DFT results

[PET-OMAD-S+D3(BJ) (machine-learned potential)] 4H-SiC (P63mc), (10-10) surface, 10.7 Å film, hydrogen-capped: surface energy referenced to the bulk and molecular H₂ = 0.346 J m-2
[PBE] cubic LuCu₅, neutral lutetium monovacancy (VLu), Lu-rich environment, 24 atoms per supercell: defect formation enthalpy ΔH_f = 3.3 eV
[PBE+D3(BJ)] InGa₃Al₂N₆ (P3m1, no. 156): calculated largest gap near E_F = 0.921 eV, calculated HOMO-LUMO energy gap ΔE_HL = 0.921 eV
[r2SCAN+D3(BJ)-ATM] BiSbSeTe₂ (C2/m, no. 12) (remark: doubtful: it includes the strain energy of another functional's geometry): formation energy = -0.3 eV per atom
[r2SCANh] LaYO3 (P3m1), N substituting for O (site 7 of 9), 11.1% N (remark: doubtful: the moment doesn't fit the electron count, so bands are partly filled on this k-mesh): calculated largest gap near E_F = 3.699 eV, calculated HOMO-LUMO energy gap ΔE_HL = 0.000 eV, cell spin magnetic moment = 0.500 μ_B, maximum spin magnetic moment on a single atom = 0.337 μ_B
[PBEsol] beta-tin nitride (0001), thickness t = 5.2 Å: surface energy per unit area = 1.7 J m-2
[PBEsol] Ti2Ga (P63/mmc), Ge substituting for Ga, 1 in 12: density of electronic states g(E) within roughly 0.4 eV on either side of the Fermi level = 1.032 states/eV per atom
[PET-OMat-S (machine-learned potential)] CrNiSe₂ (P3̄m1, no. 164), substitutional sulfur on the selenium site (SSe), 1 in every 18 substituted: substitutional energy = -0.3 eV
[HSE06] B1 scandium nitride (001), thickness t = 9.0 Å: IP = 4.1 eV
[PBEsol] GeSc2Se2Te2 (Imm2), (010) surface, 8.6 Å film: avg. NN distance r_NN = 2.658 Å, distance between the top and bottom atomic planes of the slab = 6.252 Å, separation of the closest pair of atoms = 2.580 Å
[HSE06@PBE] Cd₃BeS₂Se₂ (Cmm2, no. 35): calculated largest gap near E_F = 2.152 eV, calculated HOMO-LUMO energy gap ΔE_HL = 2.152 eV
[HSE06@PBE] Na₅Cl₃Br₂ (100) (C2/m, no. 12), thickness t = 4.5 Å: EA = 1.7 eV
[MACE-MPA-0 (machine-learned potential)] Nb₄C₃N (P6̄m2, no. 187): compression modulus = 319 GPa
[HSE06] Cd₄HgS₅ (Cm, no. 8): calculated largest gap near E_F = 1.481 eV, calculated HOMO-LUMO energy gap ΔE_HL = 1.481 eV
[PBEsol] CsSrCl3 (Cmcm): calculated band-gap energy = 5.1 eV
[PBE] GeSi₁₁ (Cm, no. 8), neutral silicon monovacancy (VSi) (site 3 of 11), Si-rich environment, 36 atoms per supercell (remark: doubtful: it includes the strain energy of another functional's geometry): defect formation enthalpy ΔH_f = 3.1 eV
[PBE] α-HGaO₂ (010) (Pnma, no. 62), thickness t = 4.5 Å: IP = 8.4 eV
[LAK] tantalum phosphide (TaP) (I4₁md, no. 109), (110) slab, thickness t = 5.9 Å (remark: doubtful: it includes the strain energy of another functional's geometry): surface energy per unit area = 2.2 J m-2
[r2SCAN+rVV10] graphite (C) (P63/mmc): minimum optical phonon frequency ω_min at the Γ point (imaginary modes negative) = 48.26 cm⁻¹
[PBEsol] Ge₄H, atomically thin sheet: IP = 4.4 eV
[PBE0@PBE] alpha-molybdenum trioxide: calculated band-gap energy = 4.0 eV [experiment: band gap = 3.2 eV (orthorhombic alpha-MoO3)]
[PBE] Mg₆GaAl₃O₁₂ (Cm, no. 8): average nearest-neighbor distance around Mg (CN = 4) = 1.963 Å
[PBE] MgHgS2 (R3m), neutral S vacancy (next to 3 Hg and 1 Mg), 28-atom cell, from the pure elements: defect formation enthalpy ΔH_f = 1.4 eV
[PBEsol] fcc nickel (110), thickness t = 11.0 Å: avg. NN distance r_NN = 2.397 Å, distance between the top and bottom atomic planes of the slab = 9.623 Å, separation of the closest pair of atoms = 2.365 Å
[LDA] VGe2As (R3m), sheet, 2 layers: calculated band-gap energy = 0.0 eV
[PBE] K₈ZnHgP₂As₂ (Pm, no. 6) (remark: doubtful: it includes the strain energy of another functional's geometry): formation energy = -0.4 eV per atom
[PET-MAD-S 1.6 (machine-learned potential)] TiNbCuAl5 (P4/mmm), Ta substituting for Nb, 1 in 4: substitutional energy = 0.4 eV
[PBE] SnSiGe₂ (100) (C2/m, no. 12), 6.8 Å layer with hydrogen surface passivation: EA = 4.2 eV
[r2SCAN+rVV10] MgPb (100) (Pmma, no. 51), thickness t = 10.7 Å (remark: doubtful: it includes the strain energy of another functional's geometry): surface energy per unit area = 0.5 J m-2
[PBE] tantalum nitride (TaN) (P6̄2m, no. 189): density of electronic states g(E) within roughly 0.2 eV on either side of the Fermi level = 0.099 states/eV per atom
[PBEsol] CuBiOTe (100) (P4/nmm, no. 129), thickness t = 8.0 Å: IP = 3.8 eV
[PBEsol] ScSi₂NbTe₈ (Cm, no. 8), neutral silicon monovacancy (VSi) (next to 1 Nb and 3 Te), pure-element reservoirs, 36-atom supercell: defect formation enthalpy ΔH_f = 1.5 eV